Calculated properties

r2SCAN run on Ca2Ag2In3 (C2/m) finished: volume-normalized absorption cross section of a small nanosphere in water (400–700 nm) = 19 μm²/μm³, volume-normalized absorption cross section of a small nanosphere in water (700–1350 nm) = 4.8 μm²/μm³
r2SCAN run on NiRhGa₂ (P4/mmm, tetragonal) finished: real relative permittivity (n² − k²) at 633 nm = 1.6, imaginary permittivity ε″ at 633 nm = 13
r2SCAN run on Ti₃Ir₄In (P4/mmm, tetragonal) finished: elastic modulus c11 = 322 GPa, elastic modulus c12 = 193 GPa, elastic modulus c13 = 180 GPa, elastic modulus c33 = 353 GPa, elastic modulus c44 = 106 GPa, elastic modulus c66 = 161 GPa
r2SCAN run on Hf₂IrGa (P2₁/m, monoclinic) finished: real relative permittivity (n² − k²) at 633 nm = 5.2, imaginary permittivity ε″ at 633 nm = 19
r²SCAN+U run on NpSnBr₆ (P3̄1c, trigonal) finished: magnetization = 0.12 T
r2SCAN run on BaNbNiAs₂ (I4̄m2, tetragonal) finished: density ρ = 6.54 g/cm³
HSE06 run on LaCrSeO6 (P-31c) finished: largest unsigned sphere-projected magnetic moment among chromium sites = 2.41 μ_B
r2SCAN run on Eu₃Ga₂ (C2/c, monoclinic) finished: atomic volume = 28 Å³ per atom [observed: volume 30.24 Å³/atom (diffraction)]
r2SCAN run on D022 Pd₃Tl finished: compression modulus = 150 GPa
r2SCAN run on ScNiPdAu (I4̄m2, tetragonal) finished: spectral position of the reflectivity minimum = 420 nm, minimum reflectance of the dip = 45 %
r2SCAN run on SrDy2Al2O7 (I4/mmm) (remark: 4f levels left out) finished: hydrostatic pressure coefficient of the energy gap = -1.0 meV/GPa, computed derivative of the band gap with respect to ln V = 0.20 eV, computed logarithmic volume derivative of the minimum direct bandgap = 1.13 eV, B = 193 GPa [observed: bulk modulus 188 GPa (polycrystal, sound velocity)]
r²SCAN + spin-orbit coupling run on CaMn₆Ge₆ (P6/mmm, hexagonal) finished: spin magnetisation = 0.84 T